lisiguangite (BiCuPtS3): theory against experiment

Volume: calculated: r²SCAN 20.22 Å³/atom; r2SCAN+rVV10 19.84 Å³/atom; HSE 20.55 Å³/atom; PET-OMat-S (machine-learned potential) 20.68 Å³/atom; GGA-PBEsol 19.59 Å³/atom | measured: 20.32 Å³/atom (diffraction)